formula, symmetry, case, theory, computed band gap Eg [eV], measured
WC-type MoP, -, +1.5% (0001) biaxial strain, PBEsol, 0.00, "unstrained MoP (P-6m2): band gap = 0 eV (a metal, no gap)"
AuCuBa₂, "R3m, rhombohedral", -, HSE06, 0.00, -
MgBaTe₂, "Cmcm, orthorhombic", -, r2SCAN, 1.82, -
MgYAu2, Fm-3m, -, HISS, 0.00, -
Ga3B2P3Sb2, R3m, +1% biaxial strain in the (0001) plane, r2SCAN, 0.00, -
NaN₃, "R3̄m, rhombohedral", -, HSE06, 5.46, -
AgLi₄Cl₅, "R3m, rhombohedral", "uniaxial strain ∥ [11̄00]: +2%, transverse dimensions constant", GW (G0W0@PBEsol), 4.91, -
ZnCdCa₂Se₂S₂, "C2, monoclinic", -, HSE06, 2.77, -